Computed values

According to r2SCAN+rVV10, Ga<sub>5</sub>As<sub>5</sub>H<sub>5</sub>IBr<sub>4</sub> (Pmn2<sub>1</sub>, orthorhombic) has a rigidity modulus of 10 GPa and a tensile modulus of 25 GPa.
At the r2SCAN meta-GGA level, Ti<sub>7</sub>Si<sub>4</sub>N<sub>13</sub> (R-3m, rhombohedral) shows a spectral width of the transparent region above the lowest plasmon frequency of 0.00 eV, a photon-energy span of the hyperbolic band of 0.58 eV, a C* of 31, a CIELAB lightness of 40, a redness (a*) of 25 and a b* value of -17.
At the r2SCAN meta-GGA level, the scandium technetium silicide Sc<sub>2</sub>Tc<sub>3</sub>Si (P6<sub>3</sub>/mmc, hexagonal) shows an electron-phonon resistivity at 300 K of 26.8 μΩ cm.
At the r2SCAN meta-GGA level, the (0001) Hf<sub>4</sub>Ga<sub>4</sub>Lu<sub>4</sub>Cs<sub>2</sub>O<sub>21</sub> surface (P3, trigonal) (remark: may be polar) shows a surface energy per unit area of 0.67 J/m².
At the r2SCAN meta-GGA level, BaBeSiSe4 (No. 40) shows a K<sub>0</sub> of 36 GPa.
At the HSE06 hybrid DFT level, PtPd<sub>2</sub>K<sub>3</sub>Cs<sub>3</sub>C<sub>6</sub> (Cm, monoclinic) shows a theoretical minimum direct band gap of 2.24 eV and a theoretical band gap with SOC of 2.06 eV.
At the r2SCAN meta-GGA level, the calcium indium fluoride CaInF<sub>3</sub> (R-3c, rhombohedral) shows a ΔE<sub>f</sub> of -3.15 eV/atom.
According to r2SCAN meta-GGA, the Co-Ni-Be compound CoNiBe<sub>2</sub> (I4/mmm, tetragonal) has a phonon-limited resistivity at 300 K along the most conductive direction (r2SCAN, with any spin-orbit correction) of 3.65 μΩ cm.
According to r2SCAN+rVV10, K2NaSbSeS3 (Pnma) has a static k value of 8.1.
According to Boltzmann equation in PET-MAD, on a structure that the potential relaxed and DFT didn't, LaSbSiO<sub>6</sub> (P312, trigonal) (temperature: 300) has an average lattice thermal conductivity at 300 K from the Boltzmann transport equation with a machine-learned potential of 8.98 W/(m·K), a κ<sub>L</sub> along the highest-κ<sub>L</sub> direction (BTE, MLIP, 300 K) of 9.17 W/(m·K), a phonon thermal conductivity κ<sub>ph</sub> in the direction where it is lowest, from the Boltzmann equation with an ML potential at 300 K of 8.60 W/(m·K), a lattice thermal conductivity anisotropy ratio κ<sub>max</sub>/κ<sub>min</sub> at 300 K (BTE, machine-learned potential) of 1.07, an average isotopically pure lattice thermal conductivity at 300 K (BTE, machine-learning potential) of 9.00 W/(m·K) and a mean ratio of phonon linewidth to phonon frequency at 300 K from the Boltzmann equation with MLIP force constants of 1.13 %.
At the r2SCAN+rVV10 level, the mercury selenide HgSe<sub>4</sub> (P3<sub>1</sub>21, trigonal) (temperature: 300) shows a c-axis κ<sub>lat</sub> at 300 K from first-principles Boltzmann transport (r²SCAN) of 0.86 W/(m·K).
At the HSE06 hybrid DFT level, PtPdK<sub>2</sub>Cs<sub>2</sub>C<sub>4</sub> (P4<sub>1</sub>2<sub>1</sub>2, tetragonal) shows a theoretical minimum direct band gap of 2.14 eV.
According to r2SCAN+U, the lead bismuth manganese oxide PbBiMnO<sub>4</sub> (P-42<sub>1</sub>c, tetragonal) has a ΔE<sub>f</sub> of -1.54 eV/atom.
At the r2SCAN meta-GGA level, the Sr-Cu-Ga compound SrCu<sub>2</sub>Ga<sub>8</sub> (I4/mmm, tetragonal) shows a rigidity modulus of 32 GPa and a tensile modulus of 84 GPa.
At the r2SCAN meta-GGA level, delafossite CuGaO2 (R-3m) shows an orientationally averaged coefficient of linear thermal expansion α<sub>L</sub> at 300 K from fully quasiharmonic r²SCAN calculations of 7.0 ppm/°C, a r²SCAN fraction of the positive part of CTE(300 K) compensated by modes with γ<sub>i</sub> < 0 of 1 % and a ratio of lattice thermal conductivity to coefficient of linear thermal expansion at 300 K (r2SCAN) of 4.32 MW/m.
According to DFT (PBEsol), Sc<sub>3</sub>As<sub>2</sub>Te (P-3m1, trigonal) has a net magnetization of 0.00 μ_B/atom.
At the r2SCAN+rVV10 level, the cesium nickel telluride Cs<sub>2</sub>NiTe<sub>2</sub> (C2, monoclinic) shows a K<sub>0</sub> of 13 GPa.
At the r2SCAN meta-GGA level, ScRu3B2 (P6/mmm) shows a crystallographic density D<sub>x</sub> of 8.15 g/cc, an energy relative to competing phases of 150 meV atom⁻¹, a crystal binding energy relative to isolated atoms of 6.36 eV/atom and a DOS at the Fermi level of 0.57 per eV per atom.
According to Boltzmann equation in PET-MAD, on a structure that the potential relaxed and DFT didn't, MgSi<sub>8</sub>C<sub>8</sub> (P-6m2, hexagonal) (temperature: 300) has an average lattice thermal conductivity at 300 K from the Boltzmann transport equation with a machine-learned potential of 88.92 W/(m·K), a κ<sub>L</sub> along the highest-κ<sub>L</sub> direction (BTE, MLIP, 300 K) of 117.88 W/(m·K), a phonon thermal conductivity κ<sub>ph</sub> in the direction where it is lowest, from the Boltzmann equation with an ML potential at 300 K of 30.99 W/(m·K), a lattice thermal conductivity anisotropy ratio κ<sub>max</sub>/κ<sub>min</sub> at 300 K (BTE, machine-learned potential) of 3.80, an average isotopically pure lattice thermal conductivity at 300 K (BTE, machine-learning potential) of 101.85 W/(m·K) and a mean ratio of phonon linewidth to phonon frequency at 300 K from the Boltzmann equation with MLIP force constants of 0.28 %.
At the r2SCAN+rVV10 level, KLiC2 (Pnma) shows a crystallographic density D<sub>x</sub> of 1.79 g/cc, an energy relative to competing phases of 78 meV atom⁻¹ and a crystal binding energy relative to isolated atoms of 4.47 eV/atom.
According to r2SCAN meta-GGA, Be<sub>2</sub>CuBS<sub>4</sub> (I-4, tetragonal) has a high-frequency dielectric constant ε<sub>∞</sub> (r2SCAN) of 6.16.
According to r2SCAN meta-GGA, platinum diarsenide (PtAs<sub>2</sub>) (Pa-3, cubic) has a K<sub>0</sub> of 153 GPa. In experiments on it, the bulk modulus is 224 GPa (cubic pyrite, powder, synchrotron X-ray diffraction in diamond anvil cell).
According to BSE on r2SCAN, (SF3)(BF4) (R3) has a X-ray linear dichroism (XLD) at the sulfur K edge of 2.13 Mb and a Bethe-Salpeter exciton binding energy E<sub>b</sub> of the first S 1s absorption peak of 8.3 eV.
According to r2SCAN+U, the sodium manganese aluminum fluoride Na<sub>5</sub>Mn<sub>2</sub>AlF<sub>12</sub> (P-1, triclinic) has a highest magnetic moment on any atom of 4.16 Bohr magnetons, a magnetization of 0.00 T and an energy advantage of parallel spin alignment over the best alternative arrangement of -6 meV per magnetic atom.
At the r2SCANh level, Hf<sub>4</sub>Rb<sub>4</sub>Ge<sub>3</sub>O<sub>16</sub> (R3m, rhombohedral) shows a ΔE<sub>f</sub> of -2.72 eV/atom.
According to HSE06 hybrid DFT, HgGa2SiP4 (No. 31) has a net magnetization of 0.00 μ_B/atom.
At the HSE06 hybrid DFT level, alpha-bismuth triborate shows a theoretical minimum direct band gap of 5.80 eV, a crystallographic density D<sub>x</sub> of 4.72 g/cc and an energy relative to competing phases of -3 meV atom⁻¹. In experiments on it, the density is 5.01 g/cm³.
According to Boltzmann equation in the hybrid HSE06, 4H-GaP (P63mc) (temperature: 300) has an average lattice thermal conductivity at 300 K (HSE06) of 96.8 W/(m·K), a lowest directional lattice thermal conductivity at 300 K from the Boltzmann transport equation with HSE06 of 85.00 W/(m·K), a ratio of maximum to minimum directional lattice thermal conductivity at 300 K from the Boltzmann transport equation with HSE06 of 1.21, a mean relative phonon linewidth at 300 K (BTE, HSE06) of 0.54 % and a proportion of lattice thermal conductivity due to interband phonon tunnelling at 300 K (Boltzmann transport, HSE06) of 0.11 %. Experiment gives GaP (F-43m) a thermal conductivity of 110 W/(m K) (298 K, undoped).
At the phonons alone in PBEsol, at 300 K level, Heusler ScPd2Sn (Fm-3m) shows an electron λ<sub>mfp</sub>(300 K) of 3.5 nm.
At the r2SCAN meta-GGA level, barium iodate (Ba(IO<sub>3</sub>)<sub>2</sub>) (Cc, monoclinic) shows a high-frequency dielectric constant ε<sub>∞</sub> (r2SCAN) of 3.62.
According to r2SCAN meta-GGA, the Pt-Au compound PtAu<sub>4</sub> (I4/m, tetragonal) has a crystallographic density D<sub>x</sub> of 19.18 g/cc, an energy relative to competing phases of 25 meV atom⁻¹, a crystal binding energy relative to isolated atoms of 3.82 eV/atom and a DOS at the Fermi level of 0.30 per eV per atom.
According to r2SCAN meta-GGA, the Ta-Nb-Ni-Zn compound TaNbNi<sub>4</sub>Zn<sub>2</sub> (P4/mmm, tetragonal) has a ΔE<sub>f</sub> of -0.24 eV/atom.